First-principles data

ZrSnO4 [Cmmm], at 4 GPa / DFT-r2SCAN / volume: 12.3 Å3/atom
HfInSeS [No. 160] / SevenNet-0 (machine-learned potential) / ΔHf: -1.08 eV per atom
KAs4O6Br [No. 191] / DFT-HSE06 / theoretical bandgap: 4.17 eV
ScNi4Au [No. 216], +2.4% uniaxial deformation along [111] / DFT-r2SCAN / N(E) within ~0.2 eV of EF: 0.951 states/eV per atom / ΔE vs. the undeformed cell: 5.169 meV per atom / uniaxial stress σ (positive in tension): 5.334 GPa
La3YS4 [No. 65] / DFT-r2SCAN / N(E) within ~0.2 eV of EF: 0.505 states/eV per atom
Zr3TiO8 [P-43m], +1.6% biaxial strain in the (001) plane, other dimensions held / DFT-PBEsol / theoretical bandgap: 3.36 eV
Ba3SrSbBr5 [No. 44] / DFT-HSE06 (remark: doubtful: it includes the strain energy of another functional's geometry) / excess enthalpy over a mechanical mixture of C2/m Sr4SbBr5 and C2/m Ba4SbBr5: -8.220 meV per atom
Sc2SbAsSe6 [No. 6] / DFT-PBEsol (remark: doubtful) / static k value: 49.8
Sr2IrH5 [No. 107], uniaxial ε_[001] = +3.6%, ε⊥ = 0 / DFT-HSE06 (remark: without LO-TO splitting) / highest Γ-point phonon frequency: 1996 cm^-1
ScAu5Si [P4/mmm] / DFT-HSE06 / theoretical bandgap: 0.00 eV
Ag3CuAl6 [P-3m1] / SevenNet-l3i5 (machine-learned potential) / Hill-averaged shear modulus GH: 17.03 GPa / VRH Young's modulus: 48.03 GPa / C11: 104.8 GPa / C12: 76.65 GPa / C13: 76.45 GPa / C33: 134.9 GPa
Ca2Mg2Au4AlGa [No. 21] / DFT (LDA) (remark: doubtful) / N(E) within ~0.2 eV of EF: 0.444 states/eV per atom
Au2AgZn [No. 123] / WC / volume: 16.3 Å3/atom
Li2ZrP2 [P-3m1] / DFT-HSE06 / wavenumber of the lowest-lying optical phonon at the Brillouin zone centre (negative if imaginary): 161.4 cm^-1
Cu4SnSiS6 [No. 8], -3.6% biaxial strain in (001), no Poisson relaxation / GW (G0W0 from PBEsol) / theoretical minimum vertical band gap: 1.094 eV [lab value: unstrained Cu2Sn0.5Si0.5S3 (alloy, Cc): band gap = 1.4 eV]
MnMo3Co4 [No. 139] / DFT-r2SCAN / volume: 12.3 Å3/atom
InAl3As4 [No. 25] / HISS (remark: without LO-TO splitting) / highest Γ-point phonon frequency: 390 cm^-1
CdHgSTe [No. 25] / DFT-HSE06 / theoretical bandgap: 0.58 eV
TiNiSi4 [No. 166] / r2SCAN+rVV10 / N(E) within ~0.2 eV of EF: 0.321 states/eV per atom
Cd5SSeTe3 [No. 160], with the lattice vectors of Hg5SSeTe3 / DFT-PBEsol (remark: without LO-TO splitting) / highest Γ-point phonon frequency: 261 cm^-1
V8SiGe3 [P422] / DFT-PBEsol / volume: 13.5 Å3/atom
LuCu2 [No. 227] / SevenNet-l3i5 (machine-learned potential) (remark: without LO-TO splitting) / highest Γ-point phonon frequency: 222 cm^-1
MgGeS2 [No. 166] / PET-OMat-S (machine-learned potential) / Hill-averaged shear modulus GH: 42.97 GPa / VRH Young's modulus: 106.1 GPa / C11: 120.3 GPa / C12: 35.63 GPa / C13: 42.63 GPa / C33: 116.0 GPa
Ga5N2As3 [No. 160] / r2SCAN+D3(BJ)-ATM / volume: 17.7 Å3/atom
RbCsZn2P2 [P-3m1] / SevenNet-0 (machine-learned potential) / Hill-averaged shear modulus GH: 15.89 GPa / VRH Young's modulus: 40.63 GPa / C11: 71.78 GPa / C12: 32.05 GPa / C13: 11.13 GPa / C33: 41.21 GPa
Pd2Cu2InSn [No. 107], ε_biax = +1.6% in the (110) plane / DFT-HSE06 / N(E) within ~0.2 eV of EF: 0.290 states/eV per atom / ΔE vs. the undeformed cell: 5.429 meV per atom / mean in-plane stress (negative in compression): 2.946 GPa
BeCuGaS3 [No. 8], with the lattice vectors of BeCuGaSe3 / DFT-PBEsol / wavenumber of the lowest-lying optical phonon at the Brillouin zone centre (negative if imaginary): 72.68 cm^-1
Er3InO [No. 221] / HISS / magnetic moment: 1.93 μ_B/atom
TiWPtAl3 [No. 38] / HSEsol / theoretical bandgap: 0.00 eV
ZrRhAl5 [No. 123] / PET-OMAD-S (machine-learned potential) / wavenumber of the lowest-lying optical phonon at the Brillouin zone centre (negative if imaginary): 143.0 cm^-1
BaIr [R-3m] / DFT-PBEsol / volume: 35.5 Å3/atom
InGa3PSb3 [No. 156] / PBEsol+D3(BJ) / N(E) within ~0.2 eV of EF: 0.079 states/eV per atom